DFT results

r2SCAN predicts that Zn incorporated on the Al sublattice (Zn_Al) (next to 4 P) in tetragonal Al₂PAs [P4̄m2] (sublattice concentration 1/16) has a calculated widest DOS gap near the Fermi level EF of 1.772 eV and a calculated gap between the highest occupied and lowest unoccupied levels of 0.000 eV.

PBEsol gives a neutral Ga antisite on the B site (Ga_B) in monoclinic Ga₃AlB₂P₆ [Cm] (cell size N_atoms = 36) a calculated widest DOS gap near the Fermi level EF of 0.851 eV and a calculated gap between the highest occupied and lowest unoccupied levels of 0.851 eV.

PBEsol gives Bi incorporated on the Sn sublattice (Bi_Sn) in orthorhombic SnSiO₄ [Cmmm] (sublattice concentration 1/4) (remark: doubtful) a calculated widest DOS gap near the Fermi level EF of 0.964 eV.

r2SCANh gives a neutral Al vacancy defect (Vac_Al) (site 2 of 3) in monoclinic Zn₂InAl₃O₈ [Cm] (cell size N_atoms = 28) a calculated widest DOS gap near the Fermi level EF of 2.707 eV, a calculated gap between the highest occupied and lowest unoccupied levels of 0.329 eV, a total magnetic moment per cell of 3 μB and a maximum site-projected spin moment of 0.581 μB.

HSEsol predicts that a neutral Na vacancy defect (Vac_Na) (11-fold site) in hexagonal Na₆PBi [P6̄m2] (cell size N_atoms = 24) has a calculated widest DOS gap near the Fermi level EF of 0.565 eV.

PBE gives cubic BeY₃PS₄ [P4̄3m] a calculated widest DOS gap near the Fermi level EF of 1.729 eV and a calculated gap between the highest occupied and lowest unoccupied levels of 1.729 eV.

r2SCAN gives Ga2Al2P3As [Cm] a calculated widest DOS gap near the Fermi level EF of 1.731 eV and a calculated gap between the highest occupied and lowest unoccupied levels of 1.731 eV.

Experiment gives undoped Si (diamond cubic, Fd-3m) a band gap of 1.12 eV (300 K, absorptance spectroscopy with Tauc analysis). AM05 predicts that neutral Li in an interstitial position (Liᵢ) in Si-I (cell size N_atoms = 32) has a calculated widest DOS gap near the Fermi level EF of 0.528 eV and a calculated gap between the highest occupied and lowest unoccupied levels of 0.000 eV.

r2SCAN predicts that orthorhombic Si₃GeO₈ [Cmmm] has a calculated widest DOS gap near the Fermi level EF of 4.833 eV and a calculated gap between the highest occupied and lowest unoccupied levels of 4.833 eV.

r2SCAN+D3(BJ) predicts that As incorporated on the Se sublattice (As_Se) (site 3 of 5) in trigonal W₄S₃Se₅ [P3m1] (sublattice concentration 1/15) has a calculated widest DOS gap near the Fermi level EF of 0.398 eV and a calculated gap between the highest occupied and lowest unoccupied levels of 0.000 eV.

Experimentally, unstrained BP (zinc blende, F-43m) has a band gap of 2.0 eV. BLYP+D3(BJ) gives tetragonal BP [I4̄m2] (at a (001) biaxial strain of +1.6%) a calculated widest DOS gap near the Fermi level EF of 1.270 eV and a calculated gap between the highest occupied and lowest unoccupied levels of 1.270 eV.

PBEsol gives monoclinic Pb₄CdS₄Se [Cm] a calculated widest DOS gap near the Fermi level EF of 0.587 eV and a calculated gap between the highest occupied and lowest unoccupied levels of 0.587 eV.

HSE06 gives Cu substituting for Zn in Mg3ZnO4 [P2/m] (1 in 4) (remark: doubtful) a calculated widest DOS gap near the Fermi level EF of 3.128 eV.

PBE predicts that a neutral Se vacancy defect (Vac_Se) (site 4 of 4) in monoclinic Cd₄ZnSe₄Te [Cm] (cell size N_atoms = 30) has a calculated widest DOS gap near the Fermi level EF of 0.336 eV and a calculated gap between the highest occupied and lowest unoccupied levels of 0.336 eV.

PBE+D3(BJ) predicts that rhombohedral Cd₆ZnS₇ [R3] has a calculated widest DOS gap near the Fermi level EF of 1.229 eV and a calculated gap between the highest occupied and lowest unoccupied levels of 1.229 eV.

HSE06@PBE gives neutral O in an interstitial position (Oᵢ) in trigonal GaAlN₂ [P3m1] (cell size N_atoms = 48) a calculated widest DOS gap near the Fermi level EF of 4.020 eV and a calculated gap between the highest occupied and lowest unoccupied levels of 4.020 eV.

HSE06 predicts that a neutral Bi vacancy in a sheet of LaBiI6 (32-atom cell) has a calculated widest DOS gap near the Fermi level EF of 1.789 eV, a calculated gap between the highest occupied and lowest unoccupied levels of 1.729 eV, a total magnetic moment per cell of 3 μB and a maximum site-projected spin moment of 0.334 μB.

HSE06 predicts that a neutral Si vacancy (4-fold site) in SnSi3O8 [Immm] (36-atom cell) (remark: doubtful) has a calculated widest DOS gap near the Fermi level EF of 2.096 eV and a total magnetic moment per cell of 4 μB.

In experiments on GaN (hexagonal, P63mc), the band gap is 3.4 eV. PBEsol gives rock-salt GaN [Fm3̄m] a calculated widest DOS gap near the Fermi level EF of 0.327 eV and a calculated gap between the highest occupied and lowest unoccupied levels of 0.327 eV.

WC predicts that a neutral Sr vacancy defect (Vac_Sr) (7-fold site) in orthorhombic Sr₂SnS₄ [Ama2] (cell size N_atoms = 28) has a calculated widest DOS gap near the Fermi level EF of 1.579 eV and a calculated gap between the highest occupied and lowest unoccupied levels of 1.579 eV.

Measurements on WMoS2Se2 (alloy, P63/mmc) find an optical gap of 1.74 eV (nanostructure, UV-Vis absorbance). TPSS gives Br incorporated on the S sublattice (Br_S) in hexagonal WMoS₂Se₂ [P6̄m2] (sublattice concentration 1/8) a calculated widest DOS gap near the Fermi level EF of 0.508 eV and a calculated gap between the highest occupied and lowest unoccupied levels of 0.000 eV.

RPBE gives Cl substituting for Se in MgCd2SeTe2 [P3m1] (1 in 4) a calculated widest DOS gap near the Fermi level EF of 0.586 eV and a calculated gap between the highest occupied and lowest unoccupied levels of 0.000 eV.

HSE06@PBE predicts that rhombohedral Li₂SnWO₆ [R3] has a calculated widest DOS gap near the Fermi level EF of 4.517 eV and a calculated gap between the highest occupied and lowest unoccupied levels of 4.517 eV.

Measurements on undoped LiTaO3 (R3c) find a band gap of 4.7 eV. PBE0@PBE predicts that a neutral Ta antisite on the Li site (Ta_Li) in LiNbO3-type LiTaO₃ (cell size N_atoms = 40) has a calculated widest DOS gap near the Fermi level EF of 3.688 eV, a calculated gap between the highest occupied and lowest unoccupied levels of 1.555 eV, a total magnetic moment per cell of 2 μB and a maximum site-projected spin moment of 0.679 μB.